Simulation summary

Crystal & Space group & Case & Functional & Remark & Result & lab value \\
\hline
Cs2PtGe3 & P63/mcm & no spin & r2SCAN+rVV10 & - & energy of formation -0.30 eV/atom & - \\
KRh2GeAs & Cmcm & - & DFT-r2SCAN & - & density 5.98 g/cm³; energy above competing phases 5 meV/atom; cohesive energy 4.32 eV/atom; states at Fermi level 0.24 per eV per atom & - \\
Ta$_{14}$Nb$_{4}$W$_{6}$GeS$_{3}$ & #99 & - & DFT-r2SCAN & - & density 14.40 g/cm³; energy above competing phases 48 meV/atom; cohesive energy 7.33 eV/atom; states at Fermi level 0.61 per eV per atom & - \\
Mg2TaN3 & P21/c & - & DFT-PBEsol & - & density 7.27 g/cm³; energy above competing phases -164 meV/atom & - \\
V$_{2}$Ru$_{3}$Te & #139 & - & DFT-r2SCAN & - & bulk modulus 54 GPa & - \\
HfZr2Ge & P42/n & - & DFT-r2SCAN & - & calculated band gap 0.00 eV & - \\
Na$_{3}$Ca$_{2}$Th$_{3}$F$_{18}$ & #217 & - & r2SCAN+rVV10 & - & calculated least direct gap 1.82 eV & - \\
alpha-NaAlO2 & R-3m & - & DFT-HSE06 & - & energy of formation -2.63 eV/atom & NaAlO2 (Pna21): formation enthalpy = -1130 kJ/mol (298 K, thermochemical tables) \\
HfSn$_{3}$O$_{8}$ & #3 & - & r2SCAN+rVV10 & - & energy of formation -2.40 eV/atom & - \\
pyrochlore Lu$_{2}$V$_{2}$O$_{7}$ & - & - & DFT-r2SCAN & - & shear modulus 99 GPa; Young's modulus 258 GPa & - \\
Hf$_{8}$Ge$_{4}$Si$_{6}$SbTe & #38 & - & DFT-r2SCAN & - & volume 18.1 Å³/atom & - \\
Sb2Se3 & P21/c & - & r2SCAN+rVV10 & - & shear modulus 14 GPa; Young's modulus 34 GPa & - \\
SrSc$_{2}$Zr$_{2}$Sb$_{2}$S & #139 & - & DFT-r2SCAN & - & energy of formation -1.21 eV/atom & - \\
TaGa2 & Cmcm & - & DFT-r2SCAN & - & bulk modulus 152 GPa & - \\
BaSc$_{12}$Al$_{6}$N$_{9}$ & #162 & - & DFT-r2SCAN & - & energy of formation -1.44 eV/atom & - \\
Sr$_{3}$Ni$_{2}$GeSi$_{3}$O$_{15}$ & #9 & - & DFT-r2SCAN & - & density 4.70 g/cm³; cohesive energy 5.53 eV/atom; states at Fermi level 0.044 per eV per atom & - \\
FeCo4Al3 & P4/mmm & - & DFT-r2SCAN & - & shear modulus 128 GPa; Young's modulus 315 GPa & - \\
Sr$_{4}$Bi$_{2}$Se & #55 & - & DFT-r2SCAN & - & bulk modulus 31 GPa & - \\
Cs$_{2}$SiTe$_{3}$ & #12 & (201) surface plane & HSE06, as a correction to r2SCAN+rVV10 & about 0.7 eV more on a face of like energy & ionisation energy by HSE06 3.88 eV; electron affinity by HSE06 at the most stable face 2.03 eV & - \\
Hf$_{2}$Ti$_{2}$C$_{3}$H & #12 & - & DFT-r2SCAN & - & net moment 0.00 μB/atom & - \\
Li$_{2}$ZnGeO$_{4}$ & #7 & - & DFT-r2SCAN & - & shear modulus 45 GPa; Young's modulus 116 GPa & - \\
Tm3Pd3Ga8 & Immm & (121) surface & DFT-r2SCAN & - & surface energy 1.41 J/m2 & - \\
Ba$_{3}$Fe$_{3}$N$_{5}$ & #2 & - & DFT-r2SCAN & - & largest atomic moment 2.75 μB; magnetisation 0.00 T; size of the spin polarisation at Fermi level 0.00 % & - \\
ordered Mg$_{0.5}$Cd$_{0.5}$As$_{2}$ & #22 & - & DFT-r2SCAN & - & calculated least direct gap 1.18 eV & - \\